Simulation summary

Calculations on the Pt-Pd compound PtPd5 [C2/m, monoclinic] with r2SCAN yield a density of states within about 0.2 eV of the Fermi level of 2.001 states/eV per atom.

With PBEsol, we obtain for cadmium manganese rhenium oxide (Cd2MnReO6) [Fm-3m, cubic] (remark: doubtful) a density of states within about 0.2 eV of the Fermi level of 0.502 states/eV per atom, a spin polarisation near the Fermi level of 11.87 % and a largest spin moment on one atom of 2.727 μB.

Calculations on Ta2NbSiC4 [P3m1, trigonal] with PBEsol yield a density of states within about 0.2 eV of the Fermi level of 0.369 states/eV per atom, a shear modulus (Hill average) of 75.08 GPa, a Young's modulus (Hill average) of 201.6 GPa, an elastic constant C11 of 339.5 GPa, an elastic constant C12 of 138.2 GPa and an elastic constant C13 of 160.4 GPa.

With PBEsol, we obtain for barium niobium oxide (BaNbO3) [Pm-3m, cubic] (12 GPa) a density of states within about 0.2 eV of the Fermi level of 0.224 states/eV per atom, a shear modulus (Hill average) of 115.6 GPa, a Young's modulus (Hill average) of 298.7 GPa, an elastic constant C11 of 463.9 GPa, an elastic constant C12 of 127.5 GPa and an elastic constant C44 of 89.54 GPa.

Calculations on the Sc-Ir-Sn compound Sc2Ir3Sn2 [R3m, rhombohedral] with r2SCAN yield a density of states within about 0.2 eV of the Fermi level of 0.339 states/eV per atom.

With r2SCAN, we obtain for the Fe-Pt-Co compound FePt2Co [Pmmm, orthorhombic] a density of states within about 0.2 eV of the Fermi level of 0.621 states/eV per atom, a mean Fermi velocity of 4.494 10⁵ m/s, a spin polarisation near the Fermi level of -55.50 %, a shear modulus (Hill average) of 71.89 GPa, a Young's modulus (Hill average) of 194.7 GPa and a largest spin moment on one atom of 3.349 μB.

Calculations on zirconium molybdenum silicide (Zr2MoSi2) [P4/mbm, tetragonal] ([110]–[001] shear strain: +5.4%) with BEEF-vdW yield a density of states within about 0.2 eV of the Fermi level of 0.378 states/eV per atom, an energy relative to the unstrained cell of 21.18 meV/atom and a shear stress of 7.262 GPa.

Calculations on niobium cobalt silicide (NbCo2Si) [Fm-3m, cubic] with HSE06 yield a density of states within about 0.2 eV of the Fermi level of 0.220 states/eV per atom, a spin polarisation near the Fermi level of 86.40 % and a largest spin moment on one atom of 1.533 μB.

With r²SCAN+SOC, we obtain for platinum [R-3m, rhombohedral] a density of states within about 0.2 eV of the Fermi level of 1.578 states/eV per atom and a mean Fermi velocity of 3.541 10⁵ m/s.

Calculations on the Eu-Ti-Pt compound Eu3TiPt4 [P4/mmm, tetragonal] with PBEsol (remark: doubtful) yield a density of states within about 0.2 eV of the Fermi level of 2.910 states/eV per atom.

Calculations on W2As2Se [R-3m, rhombohedral] with MGGAC yield a density of states within about 0.2 eV of the Fermi level of 0.441 states/eV per atom.

With r2SCAN, we obtain for the Fe-Pt-Co-Ni compound Fe5PtCoNi3 [P4mm, tetragonal] ((001) in-plane biaxial strain of -1.6%) a density of states within about 0.2 eV of the Fermi level of 0.676 states/eV per atom, a spin polarisation near the Fermi level of -61.05 % and a largest spin moment on one atom of 3.101 μB.

Calculations on Mg3YTe4 [Cmmm] (+3% biaxial strain in the (001) plane) with SCAN yield a density of states within about 0.2 eV of the Fermi level of 0.350 states/eV per atom, an energy relative to the unstrained cell of 13.26 meV/atom and a mean in-plane stress, positive in tension of 2.589 GPa.

With WC, we obtain for Hf4CN3 [Cmmm, orthorhombic] (in the Ti4CN3 lattice) a density of states within about 0.2 eV of the Fermi level of 0.224 states/eV per atom.

With vdW-DF-cx, we obtain for the Mo-Pt compound MoPt4 [I4/mmm, tetragonal] a density of states within about 0.2 eV of the Fermi level of 1.013 states/eV per atom.

Calculations on niobium carbide (Nb3C2) [P4/mbm, tetragonal] with PBEsol yield a density of states within about 0.2 eV of the Fermi level of 0.438 states/eV per atom, a shear modulus (Hill average) of 154.1 GPa, a Young's modulus (Hill average) of 390.2 GPa, an elastic constant C11 of 487.8 GPa, an elastic constant C12 of 185.0 GPa and an elastic constant C13 of 174.0 GPa.

Calculations on the Pt-Au-Cu-Pd compound Pt2AuCu2Pd3 [C2/m, monoclinic] (+1.2% strain applied along the [010] axis) with r2SCAN yield a density of states within about 0.2 eV of the Fermi level of 0.767 states/eV per atom, an energy relative to the unstrained cell of 0.642 meV/atom and a uniaxial stress, positive in tension of 1.324 GPa.

With LAK, we obtain for titanium vanadium silicide (Ti2VSi3) [Amm2, orthorhombic] ((010) in-plane biaxial strain of -1%) a density of states within about 0.2 eV of the Fermi level of 0.539 states/eV per atom.

With LDA, we obtain for the V-Nb-Mn compound V3NbMn2 [P4/mmm, tetragonal] a density of states within about 0.2 eV of the Fermi level of 0.699 states/eV per atom.

Calculations on the Ti-Al compound TiAl2 [Pmmn, orthorhombic] with PBEsol yield a density of states within about 0.2 eV of the Fermi level of 0.718 states/eV per atom.

With r2SCAN, we obtain for the Mo-Ir-Pt-Ag compound Mo4Ir2PtAg [Pmm2, orthorhombic] ((001) in-plane biaxial strain of +2.25%) a density of states within about 0.2 eV of the Fermi level of 0.567 states/eV per atom, an energy relative to the unstrained cell of 25.71 meV/atom and a mean in-plane stress, positive in tension of 11.79 GPa.

Calculations on dimanganese boride [I4/mcm, tetragonal] (under uniaxial strain of +3% in the [100] direction, other dimensions fixed) with WC yield a density of states within about 0.2 eV of the Fermi level of 0.834 states/eV per atom.

Calculations on the Ir-Ni compound Ir3Ni4 [C2/m, monoclinic] with r2SCAN yield a density of states within about 0.2 eV of the Fermi level of 1.199 states/eV per atom.

With PBEsol, we obtain for the Ta-Co-Ga compound TaCo2Ga [P4/mmm, tetragonal] a density of states within about 0.2 eV of the Fermi level of 0.741 states/eV per atom, a mean Fermi velocity of 2.825 10⁵ m/s, a spin polarisation near the Fermi level of 22.25 % and a largest spin moment on one atom of 0.658 μB.

Calculations on the Mg-Sn compound Mg7Sn [Fm-3m, cubic] ((001) in-plane biaxial strain of +2%) with HSE06 yield a density of states within about 0.2 eV of the Fermi level of 0.306 states/eV per atom.

Calculations on MnO2 [Pnnm] with WC yield a density of states within about 0.2 eV of the Fermi level of 0.216 states/eV per atom and a largest spin moment on one atom of 2.305 μB. When MnO2 (P42/mnm) is measured, the ordered moment is 2.34 μB (for Mn).

With rev-vdW-DF2, we obtain for the Y-Ag-Pb compound YAgPb [P63/mmc, hexagonal] a density of states within about 0.2 eV of the Fermi level of 0.624 states/eV per atom.

With PBEsol, we obtain for the Dy-Ir-Al compound DyIrAl2 [Cmcm, orthorhombic] (remark: not the ground state) a density of states within about 0.2 eV of the Fermi level of 2.161 states/eV per atom, a spin polarisation near the Fermi level of -74.25 % and a largest spin moment on one atom of 4.719 μB.

With MN12-SX, we obtain for fcc iridium [Fm-3m, cubic] ((110) in-plane biaxial strain of +3%) a density of states within about 0.2 eV of the Fermi level of 0.661 states/eV per atom and a mean Fermi velocity of 10.10 10⁵ m/s.

Calculations on titanium gallium nitride (Ti6GaN) [R-3, rhombohedral] with rSCAN yield a density of states within about 0.2 eV of the Fermi level of 0.842 states/eV per atom.

Calculations on titanium nickel silicide (TiNi2Si6) [P-3m1, trigonal] ((0001) in-plane biaxial strain of -2%) with rev-vdW-DF2 yield a density of states within about 0.2 eV of the Fermi level of 0.384 states/eV per atom.

With MS2, we obtain for Ba2SbVN4 [P4mm, tetragonal] a density of states within about 0.2 eV of the Fermi level of 0.254 states/eV per atom.